DFT results

[LDA] ZnP2 (Pna21) (remark: doubtful): directionally averaged hole effective mass (harmonic mean) = 0.390 mₑ [lab value: ZnP2 (P21/c): hole mass 4.27 m_e (along a, exciton reflectivity and transmission spectra)]
[AM05] LuScV2O8 (lutetium scandium vanadium oxide) (I-4m2): directionally averaged hole effective mass (harmonic mean) = 5.176 mₑ, ΔE_mix vs. I41/amd ScVO4 and I41/amd LuVO4 = 7.245 meV atom⁻¹
[r²SCAN] Rb2HgTe (rubidium mercury telluride) (Fm-3m): directionally averaged hole effective mass (harmonic mean) = 0.749 mₑ
[N12-SX] Cd2Hg2Se3Te (P3m1) (remark: doubtful: the gap is so narrow that the bands may be inverted): directionally averaged hole effective mass (harmonic mean) = 0.095 mₑ
[GGA-PBEsol] CuAgZnGeS4 (I-4): directionally averaged hole effective mass (harmonic mean) = 0.205 mₑ, polycrystalline shear modulus in the Voigt-Reuss-Hill approximation = 27.51 GPa, VRH Young's modulus = 73.84 GPa, elastic stiffness c11 = 99.65 GPa, elastic stiffness c12 = 65.74 GPa
[r²SCAN] Ag3PS4 (I-42m) (remark: doubtful): directionally averaged hole effective mass (harmonic mean) = 0.753 mₑ
[GGA-PBEsol] MgCdZnS3 (R3m): directionally averaged hole effective mass (harmonic mean) = 0.471 mₑ, polycrystalline shear modulus in the Voigt-Reuss-Hill approximation = 20.44 GPa, VRH Young's modulus = 55.40 GPa, elastic stiffness c11 = 91.29 GPa, elastic stiffness c12 = 50.27 GPa
[r2SCAN+D3(BJ)] Zr2SnS5Te (P1): directionally averaged hole effective mass (harmonic mean) = 0.598 mₑ